Calculated properties

## C15 ZrZn2 [Fd-3m]
optB88-vdW results
mean atomic volume: 16.4 A^3/atom
lab value: volume 16.86 Å³/atom (diffraction)

## FeCoMnNi [Pmmm, #47], +2% axial strain in the [100] direction
GGA-PBEsol results
mean atomic volume: 10.4 A^3/atom

## LiInO2 [I41/amd], -2% uniaxial strain along [001]
PET-OMAD-S (machine-learned potential) results
mean atomic volume: 10.8 A^3/atom

## CdZnGa4O8 [F-43m, #216]
RPBE results
mean atomic volume: 11.8 A^3/atom

## CoAg [R-3m], at 3 GPa
EAM (force field) results
mean atomic volume: 14.0 A^3/atom

## TaSbO5 [I4mm, #107]
PET-OMAD-S+D3(BJ) (machine-learned potential) results
mean atomic volume: 18.3 A^3/atom

## Hg3Bi2S2Cl8 [C2/m, #12], (001) in-plane biaxial strain of -3%
PBE+D3(BJ) results
mean atomic volume: 26.0 A^3/atom
lab value: unstrained Hg3Bi2S2Cl8 (C2/m): volume 26.40 Å³/atom (293 K, diffraction)

## cubic germanium monosulfide [Fm-3m, #225]
GGA-PBEsol results
mean atomic volume: 18.9 A^3/atom
lab value: GeS (Pnma): volume 20.48 Å³/atom (diffraction)

## CsRbPtCl6 [F-43m, #216], under 1.5 GPa pressure
PET-OMat-S (machine-learned potential) results
mean atomic volume: 28.1 A^3/atom

## Zr2V2GeSi [P4mm, #99]
PET-OMat-S (machine-learned potential) results
mean atomic volume: 16.7 A^3/atom

## cobalt [I4/mmm, #139]
AM05 results
mean atomic volume: 10.5 A^3/atom
lab value: Co (Fm-3m): volume 11.13 Å³/atom (diffraction)

## GePb3C3Sn [Pm, #6], (100) in-plane biaxial strain of +1%
GGA-PBEsol results
mean atomic volume: 21.0 A^3/atom